Calculated properties

When CaB2O4 (Ima2) is calculated with DFT (r2SCAN), the average volume per atom is 9 Å^3/atom. When CaB2O4 (Pccn) is measured, the volume is 10.35 Å³/atom (diffraction).

We ran r2SCAN0 on tetragonal NaLiCl2 (P4/nmm) and found that its average volume per atom is 22 Å^3/atom.

We ran DFT (r2SCAN) on orthorhombic LaMgAlTe4 (I222) and found that its average volume per atom is 32 Å^3/atom.

We ran DFT (r2SCAN) on orthorhombic SmAuAs2 (Pnma) and found that its average volume per atom is 21 Å^3/atom.

We ran DFT (r2SCAN) on triclinic AgPtF6 (P-1) and found that its average volume per atom is 14 Å^3/atom.

When cubic KNaMo2O6 (Fm-3m) is calculated with DFT (PBE), the average volume per atom is 12 Å^3/atom.

We ran DFT (r2SCAN) on tetragonal Mg(BF4)I (P42/ncm) and found that its average volume per atom is 17 Å^3/atom.

We ran DFT (PBE) on orthorhombic NaAuS (Fddd) and found that its average volume per atom is 24 Å^3/atom.

When orthorhombic PbFeO2F (Imma) is calculated with DFT (r2SCAN), the average volume per atom is 13 Å^3/atom.

We ran r2SCAN+U on tetragonal Sr2Mn2AsF5 (I4mm) and found that its average volume per atom is 17 Å^3/atom.

We ran r2SCANh on orthorhombic La3Ti2N5I2 (Cmmm) and found that its average volume per atom is 21 Å^3/atom.

When tetragonal CsMo2I2Br5 (I41/amd) is calculated with r2SCAN+U+rVV10, the average volume per atom is 33 Å^3/atom.